DFT results

1. monoclinic ordered SiS0.5TeSe0.5 (#8): AFQMC cohesive energy 3.647 eV/atom
2. wurtzite AlSb: DFT (PBEsol) volume 29 Å³/atom; vs measured: AlSb (F-43m): volume 28.86 Å³/atom (diffraction)
3. tetragonal Sr2GeO4 (#139): rigid-ion Morse (force field) volume 13 Å³/atom
4. TiRhAu (C2/c), on the lattice of TiRhCu: hybrid DFT (HSE06) lowest optical phonon at the zone centre (negative if imaginary) 79.33 cm⁻¹
5. tetragonal ordered K0.5Rb1.5PtH2 (#115), -1.6% axial strain in the [100] direction: PET-MAD-S 1.6 (machine-learned potential) energy relative to the unstrained cell 0.573 meV/atom, uniaxial stress, positive in tension -0.470 GPa
6. cubic MgHfAuZn (#216): hybrid DFT (HSE06) elastic constant C44 69.58 GPa, Poisson's ratio (Hill average) 0.314, longitudinal speed of sound in a polycrystal 3.990 km/s, transverse speed of sound in a polycrystal 2.079 km/s, elastic Debye temperature 264.2 K
7. rhombohedral NaNiCl3 (#148): DFT (PBEsol) net magnetic moment 0.4 μB/atom
8. In3AlAs2Sb2 (Cmm2), -0.5% uniaxial strain along [010]: DFT (PBEsol) energy relative to the unstrained cell 0.167 meV/atom, uniaxial stress, positive in tension -0.335 GPa
9. monoclinic Sc4Mn5RuSn2 (#12): DFT (PBEsol) formation energy -0.1 eV/atom
10. rhombohedral BiFeO3 (R3c), +1% biaxial strain in the (10-10) plane: DFT (r2SCAN) net magnetic moment 0.0 μB/atom; vs measured: BiFeO3 (perovskite): saturation moment per atom 0.01 μB (in a saturating field, 5 K, weak ferromagnetism of canted antiferromagnet, epitaxial film, SQUID magnetometry)
11. tetragonal MgAuZn2Se4 (#121), ε_biax = +2.4% in the (001) plane: hybrid DFT (HSE06) volume 25 Å³/atom
12. tetragonal HfTe4 (#124): hybrid DFT (HSE06) density of states within about 0.2 eV of the Fermi level 0.103 states/eV per atom
13. tetragonal Na4OBrI (#107): MGGAC (remark: doubtful) hole mass (harmonic mean over directions) 3.046 m_e
14. NaAgPtH6 (P312): TASK hole mass (harmonic mean over directions) 0.626 m_e
15. Mg2SnTe3 (Immm): DFT (LDA) lowest optical phonon at the zone centre (negative if imaginary) 56.39 cm⁻¹
16. CoRh2Pt (I-4m2): TPSS (remark: doubtful: it includes the strain energy of another functional's geometry) formation energy 0.0 eV/atom